Simulation summary

- TaSrTlO₄ (P4/nmm): HSE calculated band gap 3.13 eV
- ScVNi2Sn2 (P-4m2): GGA-PBE formation energy -0.41 eV per atom
- GaTlO₂ (R32): HSE formation energy -1.43 eV per atom
- GaHCl₂ (C2/c): r2SCAN+D4 density 2.64 g/cm³
- FeNiNaO₃ (P2₁/m): r2SCAN+U density 5.07 g/cm³, energy above competing phases 13 meV/atom
- BiAgFr₂ (Cmcm): r2SCANh calculated band gap 1.07 eV
- Ge₅As₂Te (C2/m): r2SCAN+rVV10 volume 25.2 Å³ per atom
- BaAg2O4 (Cmmm): r2SCAN+rVV10 shear modulus 22 GPa, Young's modulus 60 GPa
- YIrSb (Pnma): r²SCAN volume 21.2 Å³ per atom
- Fe2AuF3 (C2): a study of an altermagnet's splitting in HSE06 (with r2SCAN+U's k-mesh correction) mean altermagnetic splitting in HSE06 0.230 eV
- BiGdI₅Br (P1): r2SCAN+rVV10 (remark: the magnetic order is undecided) largest atomic moment 6.98 μB, magnetisation 0.24 T, lead of parallel spins over the best other order 0.0 meV per magnetic atom
- TcBa₂NaO₆ (Fm-3m): r²SCAN magnetic moment 0.00 μB per atom
- NpCuFrTe₃ (P2₁/m): r2SCAN+rVV10 largest atomic moment 3.36 μB, magnetisation 0.00 T, size of the spin polarisation at Fermi level 0.0 %, lead of parallel spins over the best other order -5 meV per magnetic atom
- VNb₇Ti₂ (P4mm): GGA-PBE bulk modulus 153 GPa
- ReYSr₂O₆ (P2₁/c): r²SCAN volume 13.8 Å³ per atom
- Al₂SiO₅ (C2/c): GGA-PBE calculated least direct gap 5.57 eV; vs measured: Al2SiO5 (Pnma): band gap = 9.1 eV (single crystal, XPS valence edge plus core-level electron energy loss onset)